Simulation summary

compound & space group & system & functional & remark & result & lab value \\
\hline
Sr & - & (10-10) film, about 7 Å thick, with La for the outermost Sr & vdW-DF2 & - & average DOS within approximately ±0.2 eV of the Fermi level 2.462 states/eV per atom & - \\
tetragonal BaO2 & - & (001)-oriented surface, film 13.8 angstroms in thickness & MS2 & - & electron affinity (EA) 1.81 eV & - \\
Mn2CoZnF8 & P2/m & - & HSEsol & - & calculated energy band gap 4.02 eV & - \\
Al4As3B4Sb5 & P3m1 & germanium atom occupying an arsenic lattice site (Ge_As) (next to 4 B), substitution level 1/9 & PBE & - & cell length a 3.888 Å; c lattice constant 26.56 Å; average distance from the dopant site to its 4 nearest neighbors 2.280 Å; change in cell volume per atom -0.396 % & - \\
Al2As2GaIn5P6 & Cm & - & PBE & - & harmonic mean of the directional hole effective masses 0.138 m_0; mixing enthalpy with respect to R3m Ga3AlP3As and R3m In3AlP3As 9.182 meV/atom & - \\
Ag2ZnSnS4 & Pmn21 & As substituting for S (site 1 of 3), 1 in 16 & PBEsol & - & net spin magnetisation per cell 0.925 μB; largest on-site spin moment 0.154 μB & - \\
AlNi & - & slab model of the (110) surface, around 8 angstroms thick, outermost aluminum swapped out for titanium & PBEsol & - & average DOS within approximately ±0.2 eV of the Fermi level 0.606 states/eV per atom & - \\
AgInO8W2 & P2/c & - & PBEsol & - & V/N 12.5 Å3/atom & volume 12.95 Å³/atom (diffraction) \\
CdMgO6Sn2 & R3 & thallium atom occupying a cadmium lattice site (Tl_Cd), substitution level 1/4 & PBEsol & - & ΔE_sub 1.70 eV & - \\
Br2Pb & Cmce & ultrathin sheet, thickness of 3 layers & rev-vdW-DF2 & - & electron affinity (EA) 4.49 eV & - \\
C2GaV & R3m & (11-20)-oriented surface, film 9.8 angstroms in thickness & optB86b-vdW & doubtful: it includes the strain energy of another functional's geometry & surface formation energy 2.11 J m-2 & - \\
orthorhombic GeNi & Pnma & (100)-oriented surface, film 10.6 angstroms in thickness & PBE & - & average DOS within approximately ±0.2 eV of the Fermi level 0.437 states/eV per atom & - \\
Ga2S3 & Imm2 & (100)-oriented surface, film 12.6 angstroms in thickness & r2SCAN & - & calculated lowest direct band-gap energy E_dir 2.285 eV & bulk Ga2S3 (Cc): band gap 3.2 eV \\
N2TiZr & R-3m & (10-10)-oriented surface, film 3.6 angstroms in thickness & RPBE & - & work function Φ 1.81 eV & - \\
CoCuN4Sr4 & C2/m & (100)-oriented surface, film 12.4 angstroms in thickness & PBE & - & ionisation energy 1.32 eV & - \\
NiPdSi2 & Pmn21 & (100)-oriented surface, film 10.2 angstroms in thickness & PBEsol & - & mean NN distance 2.296 Å; distance between the top and bottom atomic planes of the slab 8.385 Å; minimum interatomic distance 2.202 Å & - \\
Ta4CoNi & I422 & - & PET-OMat-S (machine-learned potential) & - & mixing enthalpy with respect to I4/mcm Ta2Co and I4/mcm Ta2Ni 0.063 meV/atom & - \\
S6Sn2Ti & - & hafnium atom occupying a tin lattice site (Hf_Sn) in a sheet, substitution level 1/6 & PBE & doubtful: the cells may differ in a second way, such as a distortion that only some of them made, so their differences needn't come from the stated change & ionisation energy 6.52 eV & - \\
FeIn2S4 & I41/amd & - & HSE06 & - & largest on-site spin moment 3.354 μB & - \\
Nb6PbSi & Pm-3 & - & PET-OMat-S (machine-learned potential) & doubtful: the cell and its end members may not have kept one structure & mixing enthalpy with respect to Pm-3n Nb3Si and Pm-3n Nb3Pb 28.06 meV/atom & - \\
Ga4In2S3Se3 & Cm & ultrathin sheet, 1-layer & PET-OMAD-S+D3(BJ) (machine-learned potential) & - & cleaving energy 0.46 J m-2 & - \\
zinc blende InN & - & - & AM05 & - & V/N 15.5 Å3/atom & InN (P63mc): volume 15.39 Å³/atom (diffraction) \\
GeSi2Sn & P-4m2 & neutral antisite silicon on the germanium sublattice (Si_Ge), 32-atom simulation cell, with respect to the elemental phases & r2SCAN+rVV10 & doubtful: it includes the strain energy of another functional's geometry & defect formation enthalpy ΔHf 0.06 eV & - \\
Fe2N3V & P3m1 & manganese atom occupying a vanadium lattice site (Mn_V), substitution level 1/4 & LDA & - & average DOS within approximately ±0.4 eV of the Fermi level 0.740 states/eV per atom; spin polarisation of the electronic states near the Fermi level -4.38 %; largest on-site spin moment 1.048 μB & - \\